First-principles data

formula & space group & system & experiment & functional & result \\
\hline
Sn2Ge5Si & P3m1 & - & - & GFN1-xTB (tight binding) & lowest q = 0 optical phonon frequency ν_opt (minus sign if imaginary) 30.09 1/cm \\
rhombohedral Cd5S4Se & R3m & - & - & HSE06 & lowest q = 0 optical phonon frequency ν_opt (minus sign if imaginary) 28.35 1/cm \\
monoclinic PbAg2Br4 & C2/m & - & - & r2SCAN & lowest q = 0 optical phonon frequency ν_opt (minus sign if imaginary) 17.94 1/cm; relative permittivity εr (electronic contribution, averaged over directions) 4.411; n∞ (orientational average) 2.100 \\
cubic ZnMg3O4 & P-43m & - & - & PBEsol & lowest q = 0 optical phonon frequency ν_opt (minus sign if imaginary) 178.7 1/cm; isotropic average of the lattice thermal conductivity tensor at 300 K 37.08 W/mK; average lattice thermal conductivity of the isotopically pure crystal at 300 K 40.10 W/mK \\
cubic Cd8PdNi3 & Pm-3m & cell parameters taken from Ni3PdIn8 & - & MACE-MPA-0 (machine-learned potential) & lowest q = 0 optical phonon frequency ν_opt (minus sign if imaginary) 64.68 1/cm \\
trigonal Bi6Ga5In & P3m1 & (0001) in-plane biaxial strain of -3%, no out-of-plane cell relaxation & - & PET-OMAD-S (machine-learned potential) & lowest q = 0 optical phonon frequency ν_opt (minus sign if imaginary) 12.12 1/cm \\
rhombohedral AgNi & R-3m & - & - & r2SCAN & lowest q = 0 optical phonon frequency ν_opt (minus sign if imaginary) 56.10 1/cm \\
trigonal Zr3SSe5 & P3m1 & - & - & LDA & lowest q = 0 optical phonon frequency ν_opt (minus sign if imaginary) 23.14 1/cm \\
cubic Sn2Ag & Fm-3m & (111) in-plane biaxial strain of -0.8% & - & PBEsol & lowest q = 0 optical phonon frequency ν_opt (minus sign if imaginary) 90.63 1/cm \\
BaMgC2O6 & R-3 & on the lattice of SrMgC2O6 & unstrained BaMgC2O6 (norsethite): refractive index = 1.694 (at 589 nm, in the basal plane) & r2SCAN & lowest q = 0 optical phonon frequency ν_opt (minus sign if imaginary) 60.22 1/cm; relative permittivity εr (electronic contribution, averaged over directions) 2.750; n∞ (orientational average) 1.658; extraordinary minus ordinary refractive index -0.175 \\
rhombohedral Cd3MgTe4 & R3m & - & - & r2SCAN & lowest q = 0 optical phonon frequency ν_opt (minus sign if imaginary) 24.33 1/cm; relative permittivity εr (electronic contribution, averaged over directions) 6.757; n∞ (orientational average) 2.599 \\
orthorhombic CdCu2GeS2Se2 & Fmm2 & - & - & SevenNet-l3i5 (machine-learned potential) & lowest q = 0 optical phonon frequency ν_opt (minus sign if imaginary) 48.61 1/cm \\
zincblende MgSe & - & (001) in-plane biaxial strain of +2.4% & - & r2SCAN & lowest q = 0 optical phonon frequency ν_opt (minus sign if imaginary) 260.3 1/cm; isotropic average of the lattice thermal conductivity tensor at 300 K 26.32 W/mK; phonon thermal conductivity κph in the plane normal to c at 300 K 26.66 W/mK; phonon thermal conductivity along the c-axis at 300 K 25.63 W/mK; average lattice thermal conductivity of the isotopically pure crystal at 300 K 29.20 W/mK \\
tetragonal Mg4CsPAs2 & P4/mmm & P = 1.5 GPa & - & r2SCAN & lowest q = 0 optical phonon frequency ν_opt (minus sign if imaginary) 51.52 1/cm; relative permittivity εr (electronic contribution, averaged over directions) 6.363; n∞ (orientational average) 2.522 \\
monoclinic BaHBrCl & Pm & (001) in-plane biaxial strain of +0.5% & - & r2SCAN & lowest q = 0 optical phonon frequency ν_opt (minus sign if imaginary) 46.36 1/cm; relative permittivity εr (electronic contribution, averaged over directions) 2.979; n∞ (orientational average) 1.726 \\
TiCoPdGa & I-4m2 & at 4 GPa & - & PET-OMat-S (machine-learned potential) & lowest q = 0 optical phonon frequency ν_opt (minus sign if imaginary) 135.4 1/cm \\
tetragonal CuAuSrGe2 & I-4m2 & - & - & PBEsol & lowest q = 0 optical phonon frequency ν_opt (minus sign if imaginary) 23.63 1/cm; 300 K lattice-scattering resistivity in the basal plane 23.30 micro-ohm cm; phonon resistivity ρph parallel to c at T = 300 K 11.33 micro-ohm cm; dimensionless electron–phonon coupling λel-ph 0.491; mean free path of electrons at 300 K 8.129 nm \\
monoclinic PbCdCu2S2Se2 & C2 & shear strain of +2.4% between the [010] and [100] directions & - & r2SCAN & lowest q = 0 optical phonon frequency ν_opt (minus sign if imaginary) 54.12 1/cm \\
hexagonal GaAl & P-6m2 & - & - & PBEsol & lowest q = 0 optical phonon frequency ν_opt (minus sign if imaginary) 76.18 1/cm \\
monoclinic HgI3 & C2 & - & - & r2SCAN & lowest q = 0 optical phonon frequency ν_opt (minus sign if imaginary) 17.67 1/cm; relative permittivity εr (electronic contribution, averaged over directions) 5.072; n∞ (orientational average) 2.252 \\
tetragonal Os2YGeAs & I4mm & - & - & MACE-MPA-0 (machine-learned potential) & lowest q = 0 optical phonon frequency ν_opt (minus sign if imaginary) 82.49 1/cm \\
tetragonal PdNiPt8 & P4/m & (001) in-plane biaxial strain of -1.6% & - & CHGNet 0.3.0 (machine-learned potential) & lowest q = 0 optical phonon frequency ν_opt (minus sign if imaginary) 58.21 1/cm \\
triclinic AlGaHgS3Se & P1 & - & - & PBEsol & lowest q = 0 optical phonon frequency ν_opt (minus sign if imaginary) 53.82 1/cm; relative permittivity εr (electronic contribution, averaged over directions) 6.947; n∞ (orientational average) 2.636 \\
purple plague (Al2Au) & Fm-3m & - & - & SOGGA & lowest q = 0 optical phonon frequency ν_opt (minus sign if imaginary) 233.5 1/cm \\
wurtzite ZnO & P63mc & -0.75% biaxial strain in the (10-10) plane & unstrained ZnO (P63mc): thermal conductivity = 54 W/(m K) (single crystal, along c, 300 K); unstrained ZnO (hexagonal, P63mc): thermal conductivity = 54 W/(m K) (300 K, mean over crystal axes); unstrained ZnO (wurtzite, P63mc): thermal conductivity = 60 W/(m K) (in the basal plane) & r2SCAN & lowest q = 0 optical phonon frequency ν_opt (minus sign if imaginary) 90.72 1/cm; isotropic average of the lattice thermal conductivity tensor at 300 K 49.02 W/mK; phonon thermal conductivity κph in the plane normal to c at 300 K 46.88 W/mK; phonon thermal conductivity along the c-axis at 300 K 53.30 W/mK; average lattice thermal conductivity of the isotopically pure crystal at 300 K 54.52 W/mK \\
tetragonal Bi3O4I & P4/mmm & - & - & r2SCAN+D4 & lowest q = 0 optical phonon frequency ν_opt (minus sign if imaginary) 56.31 1/cm; relative permittivity εr (electronic contribution, averaged over directions) 6.642; n∞ (orientational average) 2.577; extraordinary minus ordinary refractive index -0.182 \\
α-PbO2-type GeO2 & - & (001) in-plane biaxial strain of +1.5% & unstrained GeO2 (P42/mnm): electronic permittivity = 4.4 (along c); unstrained GeO2 (hexagonal, P3121): refractive index = 1.71 & PBEsol & lowest q = 0 optical phonon frequency ν_opt (minus sign if imaginary) 182.0 1/cm; relative permittivity εr (electronic contribution, averaged over directions) 4.697; n∞ (orientational average) 2.167 \\
orthorhombic HgCu2GeSe2Te2 & Fmm2 & (010) in-plane biaxial strain of -1.6% & - & r2SCAN & lowest q = 0 optical phonon frequency ν_opt (minus sign if imaginary) 29.42 1/cm \\
tetragonal Mo2GeSi3 & P4/nmm & - & - & PBEsol & lowest q = 0 optical phonon frequency ν_opt (minus sign if imaginary) 162.5 1/cm; 300 K lattice-scattering resistivity in the basal plane 20.64 micro-ohm cm; phonon resistivity ρph parallel to c at T = 300 K 14.15 micro-ohm cm; dimensionless electron–phonon coupling λel-ph 0.098; mean free path of electrons at 300 K 30.99 nm \\
delta-WN & P-6m2 & (10-10) in-plane biaxial strain of +2% & - & SevenNet-0 (machine-learned potential) & lowest q = 0 optical phonon frequency ν_opt (minus sign if imaginary) 217.0 1/cm \\
InGa4P3As2 & R3m & +1.5% uniaxial strain along [11-20] & - & r2SCAN & lowest q = 0 optical phonon frequency ν_opt (minus sign if imaginary) 44.89 1/cm \\
orthorhombic GaIn3P3As & Amm2 & (001) in-plane biaxial strain of +1% & - & r2SCAN & lowest q = 0 optical phonon frequency ν_opt (minus sign if imaginary) 54.53 1/cm \\